First-principles data

## CoNiSi2 (Pmc2_1, orthorhombic), (010) surface plane, 5.8-Å-thick slab
GGA-PBE results
average nearest-neighbor distance: 2.232 Å
film thickness measured between the outermost atomic centers: 4.846 Å
shortest interatomic distance d_min: 2.202 Å

## In2AlPSb2 (P3m1, trigonal), (11-20) surface plane, 8.7-Å-thick slab
GGA-PBEsol results
ionisation energy: 4.87 eV

## Al2PAs (R3m), (11-20) surface, 13.8 Å film
revTPSS results
ionisation energy: 5.55 eV

## B2 ruthenium monosilicide
DFT-LDA results
electronic density of states near the Fermi level (within about 0.4 eV): 0.159 states/eV per atom

## ScSbSeTe2 (R3m), sheet, 2 layers
PBE+D3(BJ) results
remark: doubtful
WF: 5.61 eV

## ScZrCo2In (Cmmm, orthorhombic)
GGA-PBEsol results
electronic density of states near the Fermi level (within about 0.4 eV): 0.999 states/eV per atom

## In2GaSb3 (I-4m2, tetragonal), (100) surface plane, 9.2-Å-thick slab
DFT-LDA results
EA: 4.34 eV

## zincblende cadmium selenide (F-43m, cubic)
GGA-PBEsol results
volume per atom: 28.2 A^3/atom
experiment: CdSe (P63mc): volume 28.05 Å³/atom (diffraction)

## BiSbSeTe2 (P2/m, monoclinic), 2D slab, 1 monolayer
r2SCAN+D3(BJ) results
EA: 4.36 eV

## Sb2SeTe2 (P1, triclinic), Br substitutional on Te (site 2 of 4), 1 of 12 replaced
r2SCAN meta-GGA results
remark: doubtful: it includes the strain energy of another functional's geometry
substitutional energy: -0.30 eV

## Ni2GeSi (P21/m)
PET-OMat-S (machine-learned potential) results
arithmetic mean of the Voigt and Reuss shear moduli: 55.49 GPa
aggregate Young's modulus Y (VRH): 147.7 GPa

## 4H-silicon carbide, (10-10) surface plane, hydrogen-terminated film, 10.7 Å thick
GGA-PBE results
remark: doubtful: it includes the strain energy of another functional's geometry
surface energy γ relative to the bulk crystal and gas-phase H2: -0.090 J/m^2